With DFT-r2SCAN, we obtain for Ca3Mg2Sb2Te2 (No. 15) an average volume per atom of 31 Å³ per atom.

With r2SCAN+rVV10, we obtain for MgInBr3 (No. 62) an average volume per atom of 28 Å³ per atom. In experiments on it, the volume is 28.69 Å³/atom (diffraction).

Calculations on SrCa2Si2O7 (No. 139) with DFT-r2SCAN yield an average volume per atom of 10 Å³ per atom.

With r2SCAN+rVV10, we obtain for NaLiPt2Al2 (No. 164) an average volume per atom of 15 Å³ per atom.

Calculations on PdCuZn2 (No. 59) with DFT-r2SCAN yield an average volume per atom of 13 Å³ per atom.

With r2SCAN+rVV10, we obtain for NbSiSb (No. 129) an average volume per atom of 18 Å³ per atom.

Calculations on cadmium chloride (CdCl2) (No. 166) with r2SCAN+D4 yield an average volume per atom of 25 Å³ per atom. As measured, CdCl2 (R-3m) has a volume of 24.94 Å³/atom (diffraction).

Calculations on TiOBr2 (C2/m) with HSE06+D3 yield an average volume per atom of 21 Å³ per atom.